Computed values

Formula  Space group  System  Functional  Remark  Result  lab value
NiFeO₂  P4/mmm  -  DFT (PBE)  doubtful  density of states within about 0.4 eV of the Fermi level 0.902 states/eV per atom; spin polarisation near the Fermi level -76.39 %  -
PbSi2C3  P63mc  neutral Si-on-Pb antisite, 36-atom cell  HSE06@PBE  -  calculated widest gap near the Fermi level 1.194 eV; calculated gap between filled and empty levels 1.194 eV  -
FeB-type TiSi  Pnma  -  LDA (VWN)  -  density of states within about 0.2 eV of the Fermi level 0.301 states/eV per atom  -
AlScN₂  R3m  (11-20) surface plane, t_film = 8.2 Å  r2SCAN meta-GGA  -  electron affinity 2.0 eV  -
Hg₄Se₃S  P-43m  -  DFT (PBEsol)  -  energy of mixing from HgS and HgSe in the F-43m structure 3.494 meV/atom  -
NbTa₃S₈  -  isolated sheet  DFT-LDA  -  density of states within about 0.4 eV of the Fermi level 0.611 states/eV per atom  -
Ga₄TeSe₂S  P3m1  neutral vacant selenium site (site 1 of 2), pure-element reservoirs, 32-atom supercell  PBE+D3(BJ)  -  formation energy 3.0 eV  -
θ-Al₂O₃  C2/m  (100) surface plane, t_film = 11.5 Å  HSE06 hybrid DFT  -  calculated smallest direct gap 6.250 eV  bulk Al2O3 (sapphire, R-3c): band gap 9.25 eV
ZnBaOS  Cmcm  (100) surface plane, t_film = 3.9 Å  HSEsol  -  calculated band gap 3.8 eV  bulk ZnBaOS (Cmcm): optical gap 3.9 eV (give or take 0.3, at an unstated temperature, by diffuse-reflectance spectroscopy)
HgCdSeTe  P3m1  -  DFT-LDA  doubtful: it includes the strain energy of another functional's geometry  formation energy -0.3 eV per atom  -
HgSbS3  -  sheet  GLLB-SC  -  mean electron effective mass 0.48 electron masses  -
Zn₅S₂Se₂Te  Imm2  (100) surface plane, t_film = 6.0 Å  DFT (PBEsol)  -  electron affinity 3.8 eV  -
MgCu2-type SrAl2  Fd-3m  -  DFT (PBE)  -  density of states within about 0.4 eV of the Fermi level 0.498 states/eV per atom  -
NbMoReS6  Cm  -  r2SCAN+D3(BJ)-ATM  without LO-TO splitting  highest zone-center phonon frequency 454 cm⁻¹  -
SnZrS₄  P2/m  -  MACE-MPA-0+D3(BJ) (machine-learned potential)  -  bulk modulus 47 GPa  -
SnSrN₂  P4/nmm  (100) surface plane, t_film = 8.0 Å  HSE03  -  electron affinity 3.3 eV  -
Bi₄Sb₂Te₉  C2/m  -  MACE-MPA-0+D3(BJ) (machine-learned potential)  -  shear modulus (Hill average) 18.08 GPa; Young's modulus (Hill average) 46.98 GPa; Poisson's ratio (Hill average) 0.299  -
Zr₄Hf₂C₃N₃  C2/m  -  DFT (PBE)  doubtful: it includes the strain energy of another functional's geometry  energy of mixing from Zr2CN and Hf2CN in the C2/m structure 2.966 meV/atom  -
moganite (SiO₂)  -  (001) surface plane, t_film = 10.3 Å  PBE0@PBE  -  calculated smallest direct gap 4.737 eV  bulk SiO2 (P42/mnm): optical gap 8.75 eV (single crystal, 290 K, optical absorption threshold)
AlInN₂  R-3m  neutral indium-on-aluminum antisite, pure-element reservoirs, 28-atom supercell  DFT-LDA  doubtful: it includes the strain energy of another functional's geometry  formation energy 3.2 eV  -
NbTaP₂  Imm2  (100) surface plane, t_film = 10.0 Å  rSCAN  doubtful: it includes the strain energy of another functional's geometry  surface energy 2.9 J/m²  -
Co₃Ti₃Si₂Ge  P-6  -  AM05  -  volume 13 Å³ per atom  -
B2 RuHf  -  (110) surface plane, t_film = 9.1 Å  DFT (PBEsol)  -  surface energy 2.6 J/m²  -
AlTiO₃  R-3  zirconium replacing titanium, 1-in-8 replacement  r2SCAN meta-GGA  doubtful: it includes the strain energy of another functional's geometry  substitution energy -0.4 eV  -
BiSbTe₃  P2₁/m  isolated sheet, 2-layer slab  SCAN  -  ionization potential 4.9 eV  -
Mo₂S₃Te  P3m1  neutral vacant sulfur site (site 2 of 3), supercell of 24 atoms  HSEsol  -  calculated gap between filled and empty levels 0.000 eV  -
Ga₃In₃Sb₂As₄  Cm  -  DFT (PBEsol)  -  volume 27 Å³ per atom  -
Al₅GaN₄As₂  P3m1  silicon replacing nitrogen (site 1 of 4), 1-in-16 replacement  DFT (PBE)  -  density of states within about 0.4 eV of the Fermi level 0.107 states/eV per atom  -
Cd2ZnS2Se  Imm2  (100) surface, 8.1 Å film  WC  doubtful: it includes the strain energy of another functional's geometry  surface energy 0.4 J/m²  -
Bi₂O₂Se  I4/mmm  (101) surface plane, t_film = 7.4 Å  r2SCAN+D4  doubtful: it includes the strain energy of another functional's geometry  surface energy 0.6 J/m²  -
ZrHf₃C₄  Cmmm  neutral vacant zirconium site, pure-element reservoirs, 32-atom supercell  MACE-MPA-0 (machine-learned potential)  -  formation energy 7.8 eV  -
wurtzite AlAs  -  neutral hydrogen in an interstitial position, supercell of 36 atoms  DFT (PBEsol)  doubtful  net spin moment of the cell 0.227 μB; largest spin moment on one atom 0.012 μB  -